Calculated properties

Task: estimate the r2SCAN meta-GGA result for Cs2NaYCl6 [Fm-3m] (window: 100 400).
Answer: Raman shift of the strongest line from 100 to 400 cm⁻¹ 122 1/cm, Raman scattering efficiency of the strongest peak in the 100–400 cm⁻¹ range 87.5 10⁻⁹ per cm and steradian, total Raman dS/dΩ (non-LO modes, 100–400 cm⁻¹) 115.4 10⁻⁹ per cm and steradian, fraction of the full spectrum's integrated Raman intensity due to the strongest line from 100 to 400 cm⁻¹ 76 % and ω_max(Γ) without LO-TO splitting 286 1/cm
Measurements on it find a highest zone-centre phonon of 285 cm⁻¹ (Raman spectroscopy).